* NaLaHf2O6 (space group P4/mmm): PBEsol volume 13.5 Å³/atom
* SiO2 (silica) (space group C2): PET-OMat-S (machine-learned potential) volume 17.5 Å³/atom [lab value: SiO2 (P3221): volume 13.03 Å³/atom (diffraction)]